First-principles data

DFT-PBE run on BaAg2Ge2 in I4/mmm, (112) surface finished: γ_surf = 0.60 J m-2
DFT-PBE run on Pb₃Y₃Ca₂ in P6₃/mcm finished: heat of formation = -0.55 eV/atom
PBE+U run on Pd(100)|MgO|NiO|MgO at −0.7% strain finished: workfunction = 3.50 eV, ordering energy = 108 meV, in-plane stress of the film = -26.6 N/m, work of separation = 0.684 J m-2
r²SCAN+rVV10 run on Rb₂CsBN₂ (101) surface in I4/mmm finished: γ_surf = 0.31 J m-2
r²SCAN+rVV10 run on Li₅KO₃ in P2₁/m finished: heat of formation = -1.83 eV/atom
DFT-r2SCAN run on PdNiF₄ in Cmmm finished: heat of formation = -1.82 eV/atom
DFT-r2SCAN run on Y2GaBr in P-3m1 finished: volume = 27.6 Å³ per atom
r²SCAN+rVV10 run on BaZnCl4 in Pnna finished: volume = 27.9 Å³ per atom; vs measured: BaZnCl4 (Pbcn): volume = 28.37 Å³/atom (diffraction)
HSE06 defect energies with mass action run on niobium-doped WSe₂ with a dopant concentration of 10^20 cm⁻³, annealed at 650 °C after growth at 675 °C, an anion share of 0.6 and a hydrogen partial pressure of 10^−0.5 bar (remark: an upper limit) finished: common logarithm of the compensating charge per cubic centimetre = 12
DFT-r2SCAN run on beta-Al₃Dy finished: crystal density = 5.31 g/cm³, decomposition energy ΔEd (compound minus competing phases) = 11 meV per atom, electronic DOS g(EF) = 0.28 per eV per atom; vs measured: Al3Dy (phase not stated): density = 5.267 g/cm³ (X-ray density)
band alignment in G0W0 (on r²SCAN's bands) run on YOCl (yttrium oxychloride) in R3̄m, (0001) surface finished: IP (G0W0) = 9.60 eV, E_vac − E_CBM (G0W0, most stable face) = 2.88 eV
PBE perturbation theory for the electronic part and Born charges, with r²SCAN-D4 force constants run on CAN-type SiO2 with 12 CH2 bridges finished: static dielectric constant = 3.63